Computed values

BEEF-vdW predicts that WNbS2Se2 in P-6m2 has a lowest optical phonon at the zone centre (negative if imaginary) of 12.13 cm⁻¹.

PET-OMat-S (machine-learned potential) predicts that In4N3As in P3m1 has a lowest optical phonon at the zone centre (negative if imaginary) of 37.84 cm⁻¹.

HSE06 hybrid DFT gives PdPtZn10 in C2/m a density of states within about 0.4 eV of the Fermi level of 0.210 states/eV per atom.

PET-OMat-S (machine-learned potential) predicts that V2Pt3 in I4/mmm has a lowest optical phonon at the zone centre (negative if imaginary) of 66.38 cm⁻¹.

OFR2 gives ZrSn2Ga in I4/mmm a formation energy of -0.22 eV/atom.

PET-OMat-S (machine-learned potential) predicts that Be2CdHgSe4 in I-4 has a volume of 22.8 Å³/atom.

DFT (PBEsol) predicts that LaSc3 in Cmmm (remark: without LO-TO splitting) has a highest zone-center phonon of 190 cm-1.

DFT (PBEsol) predicts that Hf3Rh6Zn2Ga in Immm (at 10 GPa) has a density of states within about 0.4 eV of the Fermi level of 0.425 states/eV per atom.

r2SCAN+D4 predicts that BaZnCO3F2 in P63/m has a calculated band gap of 5.82 eV.

r2SCAN+D3(BJ)-ATM predicts that Hf5TiIn2 in C222 has a formation energy of -0.18 eV/atom.

DFT (PBEsol) predicts that WCo in P4/mmm has an elastic constant C13 of 205.0 GPa, an elastic constant C33 of 480.6 GPa, an elastic constant C44 of 180.9 GPa, a Poisson's ratio (Hill average) of 0.308, a longitudinal speed of sound in a polycrystal of 5.559 km/s and a transverse speed of sound in a polycrystal of 2.925 km/s.

DFT-LDA gives Ni3CuPt2 in C2/m a magnetic moment of 0.34 μB/atom.

GAM gives Ag6InSn in Fm-3m a volume of 20.3 Å³/atom.

HSE06 hybrid DFT gives CsSnCl3 in Pnma a calculated band gap of 3.89 eV. Experimentally, CsSnCl3 (cubic perovskite, Pm-3m) has a band gap of 2.83 eV (powder, 300 K, UV-visible diffuse reflectance).

DFT (PBEsol) predicts that InAlPAs in Pmm2 has a lowest optical phonon at the zone centre (negative if imaginary) of 45.52 cm⁻¹.

DFT (PBEsol) gives rutile NbO2 a volume of 11.7 Å³/atom. When NbO2 (I41/a) is measured, the volume is 11.71 Å³/atom (diffraction).